Task: estimate the MS1 result for ScInGaAlSe6 (R3).
Answer: direction-averaged hole mass mh (harmonic mean) 0.487 m_e

Q: What does LDA give for NbPt (P2/m) (remark: doubtful: it includes the strain energy of another functional's geometry)?
A: The ΔHf is -0.69 eV per atom.

Q: What does MACE-MPA-0 (machine-learned potential) give for AgFeBr2I2 (C2) (remark: doubtful: it relaxed to a cell whose proportions differ from the given one's by over 8%)?
A: The volume is 39.3 Å3/atom.

Task: estimate the rev-vdW-DF2 result for ScInSe3 (R3m).
Answer: ΔHf -1.10 eV per atom

Task: estimate the WC result for Mg2In2O5 (P63/mmc) (remark: doubtful: it includes the strain energy of another functional's geometry).
Answer: ΔHf -2.03 eV per atom

Task: estimate the r2SCAN+D3(BJ) result for C4H5N3O2 (P1) (+1% uniaxial strain along [010]).
Answer: direction-averaged hole mass mh (harmonic mean) 1.671 m_e, ΔE vs. the undeformed cell 0.090 meV/atom and uniaxial stress σ (positive in tension) 0.358 GPa

Q: What does LDA give for Ta2O5 (Cmmm) (started as P2/m) (remark: doubtful: it includes the strain energy of another functional's geometry)?
A: The ΔE relative to Cmmm is 0.01 meV/atom.

Task: estimate the PET-OMat-S (machine-learned potential) result for the Au-Cu-Li compound Au4Cu2Li3 (C2/m).
Answer: volume 15.1 Å3/atom

Task: estimate the PBEsol result for K2NiF4-type Ca2GeO4 (I4/mmm).
Answer: volume 11.6 Å3/atom
As measured, Ca2GeO4 (Pnma) has a volume of 14.46 Å³/atom (295 K, diffraction).

Q: What does HSE06 give for the Mn-Au-Cu compound MnAu8Cu2 (C2/m) ((100) biaxial strain, ε = +0.75%)?
A: The DOS within ~0.4 eV of EF is 0.242 states/eV per atom, the degree of spin polarisation around EF is -1.78 % and the largest single-site spin moment (m_max) is 4.490 μB.

Q: What does HSE03 give for the Ti-Ir-Ni compound Ti4IrNi3 (R-3m) ((0001) biaxial strain, ε = +0.8%)?
A: The volume is 13.8 Å3/atom.

Task: estimate the PBEsol result for the Ir-Ni-Cu compound IrNiCu2 (C2/m) ((100) biaxial strain, ε = -2%).
Answer: volume 11.6 Å3/atom